Simulation summary

Ag2ZnBr4 [#227]; GGA-PBEsol; formation energy from the elements: -0.5 eV/atom
KLiTe [#129], Sb_Te center; r2SCAN+rVV10, against HSE06's band edges; EC − ED: 3.02 eV; dopant acceptor level above the valence band maximum: 1.30 eV; depth of the defect's deepest level from the nearer band edge: 1.30 eV
SiC: 4H-SiC with 1 N added, and 1 C and 1 Si removed, in charge state −1, structure 847cdf; r²SCAN; energy relative to the starting structure: -2.87 eV
(0001) Na2MgPb surface [#194]; r²SCAN; vacuum work function: 2.1 eV
SnSe, doped with 10^19 cm⁻³ Li, grown at 450 °C with anion share 1 and 10^−2.5 bar of hydrogen, annealed at 275 °C; VASP (PBEsol with hybrid band edges) (remark: in holes, at the solubility limit); common logarithm of the doping limit per cubic centimetre: 19.62
Tm2SiI2 [#166]; rev-vdW-DF2; formation energy from the elements: -1.1 eV/atom
Mg2Pt [#140]; r²SCAN; formation energy from the elements: -0.7 eV/atom [expt.: formation enthalpy -196 kJ/mol (at 298 K, by solution calorimetry)]
Rh3Ru on Ru(0001); RPBE; d-band centre (εd): -1.88 eV; minimum site-exchange energy with the second layer: 0.45 eV
Σ5(310) symmetric tilt grain boundary of Pd doped with P; our DFT code (PBE); grain boundary energy (GBE): -0.104 J/m²; solute segregation energy: -1.54 eV per solute; segregation energy of the least strongly bound solute atom: -1.54 eV; GB expansion δz: 0.694 Å
CsGaS2-mC16 [#15]; r2SCAN+rVV10; net spin moment: 0.0 μ_B/atom
BOF [Pmn21], (110) surface; r2SCAN+D4; surface energy per unit area: 0.2 J/m²
(001) ZrCuSn2 surface [#129]; learned potential, on a structure that it relaxed and DFT didn't; MLIP adsorption energy of H (MLIP-relaxed structure, no DFT relaxation): 0.04 eV; adsorption energy of CH3 predicted by a machine-learned interatomic potential on its own optimized structure, with no DFT optimization: 0.50 eV; adsorption energy difference (H minus CH3) from a machine-learning interatomic potential at its own optimized geometry without DFT reoptimization: -0.46 eV
NaReN2 [#194]; r²SCAN; shear modulus G: 128 GPa; Young's modulus of elasticity: 315 GPa
BaPdAs [P213]; GGA-PBEsol; calculated band gap Eg: 0.0 eV
Sn in Si(001) under +1% strain exposed to I at Δμ_I = 0 eV; r²SCAN; clearing potential Δμ_clear: -1.14 eV; chemical-potential margin to the nearest phase boundary: 1 eV
Sr8Mn8O21 [P2/m], neutral O vacancy; r2SCAN+U; vacancy-induced Δμ_tot: 0.00 μB